crystal, symmetry, system, method, volume [A^3/atom], experiment
AuPd4, Immm, +1.5% biaxial strain in the (010) plane, r2SCAN meta-GGA, 15, -
TaCsTeO6, P312, -, r2SCAN+rVV10, 18, -
GaBa5, P4/mmm, -, r2SCAN meta-GGA, 55, -
FeSr2O2F2, I4/mmm, -1.2% uniaxial strain along [110], DFT (PBEsol), 14, -
Rb2CsSbF6, R3, -, DFT (PBEsol), 22, -
Cd2SbI, I-42d, -, SCAN+rVV10, 37, -
AuCuTlRbI4, C2, +0.5% uniaxial strain along [100], r2SCAN meta-GGA, 40, -
PdNO2F6, Cmmm, at 1.5 GPa, r2SCAN+D3(BJ), 12, -
Hf2As2Se, P-3m1, -, r2SCAN meta-GGA, 23, -
CdScRbF6, P312, -, PET-MAD-S 1.6 (machine-learned potential), 19, -
Cu5Ge, R32, +0.8% biaxial strain in the (0001) plane, r2SCAN-L, 12, -
NbHfSi2C4, P3m1, -1.5% biaxial strain in the (0001) plane, HSE06 hybrid DFT, 12, -
SnAg5, C2, -3% biaxial strain in the (100) plane, PET-MAD-S 1.6 (machine-learned potential), 18, -
CdCu6In, P-6m2, -, HSE06 hybrid DFT, 14, -
Cs2SiF6 (cesium fluorosilicate), Fm-3m, -, r2SCAN meta-GGA, 19, volume = 19.52 Å³/atom (diffraction)
NbSi, Cmcm, -, r2SCAN meta-GGA, 15, -